Task: estimate the r²SCAN result for In1 Ni4 Zr1 (F-43m, No. 216) (remark: the magnetic order is undecided).
Answer: maximum on-site magnetic moment 0.08 μB, volume magnetization μ0M 0.04 T, abs((N_↑ − N_↓)/(N_↑ + N_↓)) at EF 19 % and FM stabilisation energy against the most favourable competing order 0.0 meV per magnetic atom

Q: What does r²SCAN give for Al1 B3 Fe10 (Fm-3m, No. 225)?
A: The maximum on-site magnetic moment is 2.58 μB, the volume magnetization μ0M is 1.81 T, the abs((N_↑ − N_↓)/(N_↑ + N_↓)) at EF is 30 % and the FM stabilisation energy against the most favourable competing order is 181 meV per magnetic atom.

Task: estimate the PBEsol result for XA-type Fe₂CoSi.
Answer: maximum on-site magnetic moment 2.59 μB, volume magnetization μ0M 1.34 T, abs((N_↑ − N_↓)/(N_↑ + N_↓)) at EF 62 % and FM stabilisation energy against the most favourable competing order 120 meV per magnetic atom
Experimentally, Fe2CoSi (F-43m) has a saturation moment per atom of 1.22 μB (polycrystal, 5 K, SQUID magnetometry at 5 T).

Task: estimate the r2SCAN+U result for Fe2 Mg2 O24 P5 Ti2 V1 (P1, No. 1).
Answer: maximum on-site magnetic moment 3.98 μB, volume magnetization μ0M 0.00 T and FM stabilisation energy against the most favourable competing order -15 meV per magnetic atom

Task: estimate the r²SCAN result for NbNi2 (Fd-3m).
Answer: maximum on-site magnetic moment 0.55 μB, volume magnetization μ0M 0.43 T, abs((N_↑ − N_↓)/(N_↑ + N_↓)) at EF 11 % and FM stabilisation energy against the most favourable competing order 26.9 meV per magnetic atom

Q: What does r²SCAN give for Ga3 Si1 Y3 (Imm2, No. 44) (remark: the magnetic order is undecided)?
A: The maximum on-site magnetic moment is 0.13 μB, the volume magnetization μ0M is 0.06 T and the abs((N_↑ − N_↓)/(N_↑ + N_↓)) at EF is 4 %.

Task: estimate the r²SCAN result for Nd1 Ni9 U2 (R-3m, No. 166) (remark: 4f moments left out).
Answer: maximum on-site magnetic moment 1.75 μB, volume magnetization μ0M 0.00 T, abs((N_↑ − N_↓)/(N_↑ + N_↓)) at EF 0.00 % and FM stabilisation energy against the most favourable competing order -5 meV per magnetic atom

Q: What does r²SCAN give for BaCrTeO6 (C2)?
A: The maximum on-site magnetic moment is 1.64 μB, the volume magnetization μ0M is 0.00 T and the FM stabilisation energy against the most favourable competing order is -4 meV per magnetic atom.

Task: estimate the r²SCAN result for Co13 Mn4 Pr2 (R3m, No. 160) (remark: 4f moments left out).
Answer: maximum on-site magnetic moment 3.40 μB, volume magnetization μ0M 1.51 T, abs((N_↑ − N_↓)/(N_↑ + N_↓)) at EF 51 % and FM stabilisation energy against the most favourable competing order 25 meV per magnetic atom
Measurements on Co13 Mn4 Pr2 (R-3m) find a saturation moment per atom of 1 μB (293 K).

Task: estimate the r2SCAN+rVV10 result for Cr1 Ge1 Te3 (R-3, No. 148).
Answer: maximum on-site magnetic moment 3.20 μB, volume magnetization μ0M 0.25 T and FM stabilisation energy against the most favourable competing order 2 meV per magnetic atom
Experimentally, it has an ordered moment of 3 μB (layered van der Waals crystal, ferromagnetic, single crystal, for Cr, 10 K, magnetization) and a net moment of 0.6 μB/atom (roughly, at 2 K, by SQUID magnetometry, on a single crystal).

Task: estimate the r2SCAN+U result for B4 Ni3 O10 Zn1 (P1, No. 1).
Answer: maximum on-site magnetic moment 1.72 μB, volume magnetization μ0M 0.00 T and FM stabilisation energy against the most favourable competing order -3 meV per magnetic atom

Task: estimate the r²SCAN result for B2 Fe1 Mn1 (Pmc2₁, No. 26).
Answer: maximum on-site magnetic moment 2.45 μB, volume magnetization μ0M 1.53 T, abs((N_↑ − N_↓)/(N_↑ + N_↓)) at EF 11 % and FM stabilisation energy against the most favourable competing order 56 meV per magnetic atom
Experimentally, B2 Fe1 Mn1 (alloy, Pnma) has a saturation moment per atom of 0.6816 μB (magnetometry).